Computed values

With a learned potential, at 300 K with vibrations, on a structure that the potential relaxed and DFT didn't, we obtain for Th3P4-type Nd3Te4 a vibrationally corrected equilibrium volume at 300 K (machine learning interatomic potential) of 30.01 Å3/atom. Experimentally, it has a volume of 29.95 Å³/atom (diffraction).

Calculations on Li8CoO6 in P6_3cm with r2SCAN+U, with HSE06's ε∞ yield a static εr of 7.6.

Calculations on Ag2MgSiSe4 in Pc with Meep, on r2SCAN+rVV10 with the gap of HSE06 yield a WGP extinction ratio at 193 nm of 35.8 dB and an optical transmission through the wire-grid polarizer (WGP) at 193 nm of 25 %.

With r2SCAN+rVV10, we obtain for Tl4GeS4 in Cc a volume per atom of 27.4 Å3/atom. In the lab, Tl4GeS4 (Cc) shows a volume of 27.51 Å³/atom (diffraction).

With Boltzmann equation in r2SCAN+rVV10, we obtain for In2PbTe in I-42d (remark: without scattering by electrons; metallic, and in good metals electrons carry most of the heat; the lattice part leaves out scattering by electrons, so may be too high) a r2SCAN Boltzmann-transport lattice thermal conductivity anisotropy (highest/lowest direction) at 300 K of 1.19, a κ_lat along the lowest-conductivity axis (T = 300 K, BTE, r²SCAN) of 1.05 W/m·K and an isotropically averaged lattice contribution to the thermal conductivity at 300 K (vdW-corrected r2SCAN) of 1.19 W/m·K.

With Boltzmann equation in r2SCAN, we obtain for Li2BaGeTe4 in I-42m a relative coherence contribution to the lattice thermal conductivity at 300 K (BTE, r2SCAN) of 4.56 %, a r2SCAN Boltzmann-transport lattice thermal conductivity anisotropy (highest/lowest direction) at 300 K of 1.32, a κ_lat along the lowest-conductivity axis (T = 300 K, r²SCAN) of 1.37 W/m·K, a r2SCAN BTE mode-averaged phonon linewidth normalized by frequency at 300 K of 2.55 % and a direction-averaged lattice contribution to the thermal conductivity at 300 K from Boltzmann transport theory at the r2SCAN level of 1.67 W/m·K.

With Meep, on r2SCAN+rVV10, we obtain for SrBi2O4 in C2/m (gap: own, wavelength: 193, period: 100, width: 30, height: 150) a WGP extinction ratio at 193 nm of 32.2 dB and an optical transmission through the wire-grid polarizer (WGP) at 193 nm of 29 %.

With r2SCAN, with independent particles, we obtain for Ho6BiO12 in R-3 an optical constant k of the film at 193 nm of 0.25 and an index of refraction of the film at 193 nm of 2.60.